Simulation summary

According to revPBE+D3, LiMgVO4 (Cmcm) has a computed energy band gap of 3.36 eV. Experimentally, LiMgVO4 (Cmcm) has a band gap of 3.43 eV (powder, UV-Vis diffuse reflectance).

According to B3LYP, defect chalcopyrite ZnGa2Se4 (I-4) (on the r2SCAN structure) has a computed minimum direct band gap of 2.76 eV. As measured, it has a band gap of 2.2 eV (defect chalcopyrite, 298 K, approximate).

According to r2SCAN+D4, hematite (Fe2O3) has a μ_spin(Fe) of 3.69 μB. Experiment gives it an ordered moment of 5 μB (α, corundum, for Fe, approximate, neutron diffraction).

At the vdW-DF3-opt2 level, AlB2-type YB2 shows a lattice constant a of 3.282 Å and a c-axis length of 3.845 Å. When it is measured, a = 3.304, c = 3.846 Å (diffraction).